Computed values

ordered Sn1.5Si1.5C2 in Imm2
functional: DFT (PBEsol)
theoretical band gap: 0.00 eV

AgF6PtRb in P312
functional: DFT (r2SCAN)
enthalpy of formation: -1.89 eV atom⁻¹

CaCuF6 in R-3
functional: DFT (PBEsol)
length of lattice vector a: 5.026 Å
lattice constant c: 14.18 Å
calculated density: 3.495 g/cm3
mean NN distance: 1.888 Å

CuRu2Ti3 in P4/mmm
functional: DFT (r2SCAN)
length of lattice vector a: 3.067 Å
lattice constant c: 9.200 Å
calculated density: 7.852 g/cm3
mean NN distance: 2.650 Å
d_min(Ti–first shell): 2.643 Å
longest Ti bond length in the first coordination shell: 2.665 Å

CaCdHP in R-3m, at the lattice parameters of CaZnPH
functional: DFT (r2SCAN)
bulk modulus K: 91 GPa

CrS4Zn2 in Ama2
functional: BEEF-vdW
remark: doubtful: it includes the strain energy of another functional's geometry
relative energy E_rel (reference: I-42m ordering): 122.3 meV atom⁻¹

CuF2 in P42/mnm
functional: mTASK
remark: not the ground state
maximum spin magnetic moment on a single atom: 0.781 μB
experiment: CuF2 (P21/c): ordered moment 0.75 μB (for Cu, at 1.9 K, by neutron diffraction, on a powder)

As3F3In2Sc2 in C2
functional: PET-MAD-S 1.6+D3(BJ) (machine-learned potential)
shear modulus (VRH average): 16.87 GPa
E_Hill: 45.16 GPa
ν_VRH: 0.339
longitudinal sound velocity v_l (polycrystalline): 3.867 km s⁻¹
shear sound speed (polycrystalline): 1.910 km s⁻¹
elastic-constant Debye temperature T_D: 229.2 K

Ag in Fm-3m
functional: EAM (force field)
bulk modulus K: 104 GPa
experiment: bulk modulus 103.8 GPa (300 K, adiabatic)

Mg3Y3PtCoAl in P-6
functional: MACE-MPA-0 (machine-learned potential)
lowest Γ-point phonon frequency excluding acoustic modes (imaginary reported as negative): 76.46 cm⁻¹

Co2Ni2GeSi in P4mm
functional: DFT-LDA
remark: doubtful: it includes the strain energy of another functional's geometry
enthalpy of formation: -0.34 eV atom⁻¹

Cu2Fe in Fmmm, (001) in-plane biaxial strain of +1.5%
functional: DFT (PBEsol)
remark: not the ground state
volume per atom: 11.3 Å^3/atom

AgZn5 in Cmmm, -2.25% uniaxial strain along [010], other dimensions held
functional: rev-vdW-DF2
DOS within ~0.2 eV of E_F: 0.304 states/eV per atom

MnPt9Y2 in I4/mmm, at the lattice parameters of Sc2MnPt9
functional: DFT (r2SCAN)
magnetic moment per atom: 0.40 μB/atom

Ag2MgSiTe4 in I-42m, uniaxial strain ∥ [110]: -0.5%
functional: N12
effective mass of electrons: 0.11 m_e

Ca4SSb2 in I4/mmm
functional: DFT (PBEsol)
directionally averaged hole effective mass (harmonic mean): 0.282 m_e

Cu2S4SiSr in P-42c, at a pressure of 6 GPa
functional: GLLB-SC
directionally averaged hole effective mass (harmonic mean): 1.711 m_e

Ca2N2Ni in C2/m, uniaxial strain ∥ [010]: -0.5%
functional: r2SCAN+rVV10
theoretical band gap: 0.00 eV

wurtzite InN in P63mc
functional: DFT-LDA
remark: without LO-TO splitting
highest-frequency Γ mode without LO–TO splitting: 580 cm⁻¹
experiment: InN (F-43m): highest zone-centre phonon 457 cm⁻¹ (film, Raman scattering)

Zr4CuAl in P4/mmm
functional: PET-OMat-S (machine-learned potential)
bulk modulus K: 95 GPa

Al2CoPt in P2_1, uniaxial strain ∥ [100]: +1.5%
functional: DFT (r2SCAN)
DOS within ~0.2 eV of E_F: 0.230 states/eV per atom
spin polarization ratio near the Fermi energy: -16.56 %
maximum spin magnetic moment on a single atom: 1.184 μB

FeN in I4/mmm
functional: WC
DOS within ~0.4 eV of E_F: 1.154 states/eV per atom
maximum spin magnetic moment on a single atom: 1.940 μB

Al2Co2Si in P-3m1
functional: DFT (r2SCAN)
bulk modulus K: 175 GPa

AlCo7MoTa3 in P3m1
functional: HSEsol
DOS within ~0.4 eV of E_F: 0.493 states/eV per atom
spin polarization ratio near the Fermi energy: 7.54 %
maximum spin magnetic moment on a single atom: 2.196 μB

Mo2U in Cmcm
functional: DFT (PBEsol)
volume per atom: 17.9 Å^3/atom

O3PbZr in R-3, uniaxial strain ∥ [0001]: +1.5%
functional: hybrid DFT (HSE06)
remark: doubtful: it relaxed to a cell whose proportions differ from the given one's by over 8%
theoretical band gap: 4.05 eV

ClF4NO in I4cm, at a pressure of 1 GPa
functional: HSE06+D3
relative change in volume ΔV/V_0: -4.220 %

SrAg2Te2 in C2/c
functional: DFT (PBEsol)
remark: doubtful
directionally averaged hole effective mass (harmonic mean): 0.381 m_e

alpha-CTa2 in P-3m1, (10-10) in-plane biaxial strain of -4.5%
functional: WC
remark: doubtful
⟨v_F⟩: 4.098 10⁵ m/s

Cd2OSe in P-4m2
functional: DFT (r2SCAN)
C33: 68.06 GPa
C44: 14.29 GPa
ν_VRH: 0.398
longitudinal sound velocity v_l (polycrystalline): 3.862 km s⁻¹
shear sound speed (polycrystalline): 1.593 km s⁻¹
elastic-constant Debye temperature T_D: 193.7 K

C4HfSi2W in P3m1, ordering with P3m1 symmetry, 30% of pairs unlike
functional: MS-PBEl
DOS within ~0.4 eV of E_F: 0.312 states/eV per atom
energy relative to the P3m1 ordering with 20% unlike pairs: 31.34 meV atom⁻¹

ordered Mg0.2Cd0.4Hg0.4Se in I-4m2, (001) in-plane biaxial strain of +0.8%
functional: DFT (r2SCAN)
theoretical band gap: 0.51 eV